| formula | space group | system | functional | remark | result | experimental value |
|---|---|---|---|---|---|---|
| tetragonal CsAuI3 perovskite | I4/mmm | on the r2SCAN+rVV10 structure | evGW0 | - | computed least direct gap 1.16 eV | band gap = 1.06 eV (powder, optical absorption edge) |
| trigonal antimony triiodide | - | - | HSE06+D3 | - | computed band gap 2.56 eV | band gap = 2.3 eV |
| galenobismutite (PbBi₂S₄) | - | - | r2SCAN | - | bulk modulus 34 GPa | bulk modulus = 43.9 GPa (galenobismutite, single crystal, single-crystal X-ray diffraction) |
| hcp technetium | - | - | optB86b-vdW | - | volume 14.2 Å³/atom | volume = 14.30 Å³/atom (diffraction) |
| hexagonal yttrium orthoaluminate | P6₃/mmc, no. 194 | r2SCAN-optimized structure | LC-ωPBE | - | computed least direct gap 11.21 eV | - |
| DyFeO3 | Pnma | - | HSEsol | 4f moments left out | spin moment of Fe 3.95 μB | - |
| C15 ScIr₂ | Fd3̄m, no. 227 | - | revTPSS | - | volume 16.4 Å³/atom | volume = 16.53 Å³/atom (diffraction) |
| L12 Zr₃Al | - | - | revTPSS | - | net moment 0.00 μB/atom | - |
| α-lanthanum dicarbide | - | - | r2SCAN | - | volume 17.1 Å³/atom | volume = 16.95 Å³/atom (diffraction) |
| EuF2 | Fm-3m | - | AM05 | without LO-TO splitting | top optical phonon 272 cm-1 | - |
| D023 HfAl3 | I4/mmm | - | revPBE+D3 | - | volume 16.4 Å³/atom | - |
| CsYZnSe3 | Cmcm | - | HSE06+D3 | - | lattice constant a 4.081 Å; lattice constant b 15.504 Å; lattice constant c 10.789 Å | a = 4.141, b = 15.815, c = 10.928 Å (153 K, diffraction, on the paper's own axes) |
| CeTe₃ (cerium tritelluride) | Cmcm, no. 63 | - | PBE | - | spin moment of Ce 0.76 μB | - |
| zero-dimensional perovskite tetracesium lead hexabromide | - | - | LDA | the highest polar mode's | TO phonon at Γ 114 cm⁻¹ | - |
| chalcopyrite AgAlS2 | I-42d | on the r2SCAN structure | r2SCAN with spin-orbit coupling | - | computed band gap 2.49 eV | band gap = 3.13 eV (chalcopyrite) |
| CsCl-type TiCo | - | - | r2SCAN+rVV10 | - | volume 13.2 Å³/atom | - |
| ErAu₂ | I4/mmm, no. 139 | - | LAK | - | lattice constant a 3.760 Å; lattice constant c 9.159 Å | a = 3.665, c = 8.932 Å (CaC2 type) |
| Cs₂HgCl₄ (cesium tetrachloromercurate) | Pnma, no. 62 | - | rVV10 | - | energy of formation -1.60 eV/atom | - |
| β-Ti₃Au | Pm3̄n, no. 223 | - | r2SCAN | - | volume 16.5 Å³/atom | volume = 16.54 Å³/atom (diffraction) |
| alpha-gadolinium | - | - | r2SCAN0 | - | net moment 0.01 μB/atom | saturation moment per atom = 7.63 μB (hcp) |
| BiTeI (bismuth telluroiodide) | P3m1, no. 156 | - | SCAN | without LO-TO splitting | top optical phonon 149 cm-1 | highest zone-centre phonon = 150 cm⁻¹ (trigonal layered ambient-pressure phase, single crystal, polarised Raman spectroscopy) |
| LiNO₃ (lithium nitrate) | R3̄c, no. 167 | - | revPBE | - | volume 10.9 Å³/atom | - |
| magnesite (magnesium carbonate) | R3̄c, no. 167 | - | PET-OMat (a learned potential that was trained on PBE), at its own relaxed structure and not DFT's | - | energy of formation -2.03 eV/atom | formation enthalpy = -1096 kJ/mol, or -2.272 eV/atom (trigonal) |
| Li2Pd3B | P4332 | - | r2SCANh | - | volume 12.9 Å³/atom | volume = 12.83 Å³/atom (diffraction) |